## cubic BaSnO3 (Pm-3m), +0.75% uniaxial strain along [110]
LAK results
theoretical minimum vertical band gap: 2.421 eV
measured: unstrained BaSnO3 (cubic perovskite, Pm-3m): smallest direct gap 3.1 eV (single crystal, optical transmission)

## BaS (P63/mmc), started as NiAs type
vdW-DF-cx results
energy difference ΔE vs. the rock salt (B1) structure: 108.2 meV/atom

## trigonal InGa7Te3Se5 (P3m1), +1.12% [11-20]/[0001] shear strain
PBE+D3(BJ) results
remark: doubtful: the gap is so narrow that the bands may be inverted
CBM effective mass: 0.07 mₑ

## hexagonal Co3Ag (P-6m2)
WC results
density of states within about 0.2 eV of the Fermi energy: 0.972 states/eV per atom
average Fermi velocity: 2.857 10⁵ m/s
spin polarization near the Fermi level: -66.12 %
largest local spin magnetic moment μ_spin: 1.622 μB

## rhombohedral K2ClBr (R-3m), uniaxial strain ε = +3% along [11-20]
SevenNet-l3i5+D3(BJ) (machine-learned potential) results
remark: without LO-TO splitting
highest Γ-point phonon frequency: 144 cm^-1

## orthorhombic TaNbP2 (Imm2), ordered Imm2 structure with 17% unlike-atom pairs
PET-OMat-S+D3(BJ) (machine-learned potential) results
total energy minus that of the Imm2 configuration in which 33% of pairs are unlike: -0.064 meV/atom

## monoclinic Bi4PO4I (C2/m)
mBJ results
theoretical minimum vertical band gap: 1.011 eV

## SnIn2GeO6 (R3)
PBEsol results
cell volume per atom: 12.8 Å³ per atom

## rhombohedral ZnCdSn2O6 (R3)
r2SCAN results
CBM effective mass: 0.21 mₑ

## VPBr, atomically thin sheet, in-plane strain: +2%, biaxial
PBEsol results
remark: doubtful
spin polarization near the Fermi level: -6.28 %

## GeSc2Se4 (I-4m2)
PBEsol results
harmonic mean of the directional hole effective masses: 0.459 mₑ

## monoclinic CoPt2NiAl4 (Pm), in the CoPt2NiSi4 lattice
PBE results
⟨d_NN⟩: 2.390 angstrom
mean distance between the Al site and its first-shell neighbors: 2.503 angstrom

## HfSiC2 (R3m)
r2SCAN results
remark: doubtful
harmonic mean of the directional hole effective masses: 1.094 mₑ

## B2S2Te (I41md)
PBE results
lattice parameter a: 6.252 angstrom
c-axis length: 8.735 angstrom
volumetric mass density: 4.151 g/cc
⟨d_NN⟩: 2.008 angstrom
d_min(Te–first shell): 2.259 angstrom
maximum first-shell Te–neighbour separation r_max: 2.259 angstrom

## trigonal cadmium(II) sulfide (CdS) (P3221)
PET-MAD-S 1.6+D3(BJ) (machine-learned potential) results
remark: doubtful: the cell is unstable against strain in DFT
G_H: 38.75 GPa
Hill Young's modulus E_H: 100.7 GPa
Hill-averaged Poisson ratio: 0.300
isotropic aggregate V_P: 4.734 km/s
isotropic aggregate V_S: 2.532 km/s
Debye temperature from elastic constants: 311.0 K
measured: CdS (P63mc): shear modulus 15 GPa; CdS (hexagonal, P63mc): Young's modulus 42 GPa (293 K, polycrystal average from single-crystal data), Poisson's ratio 0.38 (polycrystal, 293 K); CdS (hexagonal, point group 6mm, P63mc): longitudinal speed of sound 4500 m/s (single crystal, extensional mode), transverse speed of sound 1800 m/s (single crystal, shear mode); CdS (wurtzite, P63mc): Debye temperature 219 K (0 K)

## tetragonal GeBiSbS4 (I-4m2)
PET-MAD-S 1.6 (machine-learned potential) results
E_f: -0.20 eV/atom

## PbVCSn (P3m1)
PBEsol results
magnetization M: 0.41 μB per atom

## rhombohedral Cd4SeTe3 (R3m)
TPSS results
remark: doubtful: it includes the strain energy of another functional's geometry
ΔE relative to Cm: 0.08 meV/atom

## 10H-carborundum (P3m1), uniaxial strain ε = -1% along [0001]
PBEsol results
average transverse strain: 0.100 %

## hafnium(IV) telluride (HfTe2), atomically thin sheet
r2SCAN results
E_vac − E_CBM: 4.74 eV

## Hg4SeTe3 (P-43m), -3.6% uniaxial strain along [111]
PBE results
strain energy: 6.452 meV/atom
uniaxial stress σ (positive in tension): -1.629 GPa

## orthorhombic Fe3Co (Imm2)
PBEsol results
remark: doubtful
density of states within about 0.2 eV of the Fermi energy: 1.417 states/eV per atom
average Fermi velocity: 2.709 10⁵ m/s

## Pd3Fe (Pm-3m), on the lattice of Ni3Fe
AM05 results
magnetization M: 0.93 μB per atom
measured: unstrained Pd3Fe (Cu3Au type, Pm-3m): saturation moment per atom 1.1 μB (polycrystal, atomically ordered, extrapolated to 0 K, magnetisation)

## rhombohedral CdZnO2 (R3m), P = 4 GPa
mBJ results
theoretical electronic band gap: 1.65 eV

## orthorhombic BaLaAl8 (Cmmm)
PET-OMAD-S (machine-learned potential) results
cell volume per atom: 21.7 Å³ per atom

## In3Ga3N4As2 (P3m1)
PBE results
remark: doubtful: it includes the strain energy of another functional's geometry
E_f: 0.08 eV/atom

## tetragonal Bi2IrFeO6 (P4mm)
r2SCAN results
remark: doubtful: it includes the strain energy of another functional's geometry
E_f: -1.08 eV/atom

## hexagonal Ru4GeSn (P-6)
PBE results
volumetric mass density: 10.47 g/cc
⟨d_NN⟩: 2.501 angstrom
lattice parameter a: 6.450 angstrom
c-axis length: 7.867 angstrom
average Sn-site bond length (9 nearest neighbors): 2.741 angstrom

## V5B2Si (I4/mcm), +2.4% uniaxial strain along [100], other dimensions held
PBEsol results
density of states within about 0.4 eV of the Fermi energy: 0.498 states/eV per atom
strain energy: 9.218 meV/atom
uniaxial stress σ (positive in tension): 11.09 GPa

## tetragonal InGaN2 (P-4m2), +2% strain along the [100] axis, no transverse cell relaxation
PBE results
⟨d_NN⟩: 2.052 angstrom
d_min(N–first shell): 2.006 angstrom
maximum first-shell N–neighbour separation r_max: 2.181 angstrom

## tetragonal Na2NiCoAs2 (P-4m2)
PET-OMat-S (machine-learned potential) results
cell volume per atom: 18.1 Å³ per atom

## trigonal Ga3N2As (P3m1), ε_biax = -0.5% in the (0001) plane
r2SCAN results
lattice strain perpendicular to the (0001) planes: 0.237 %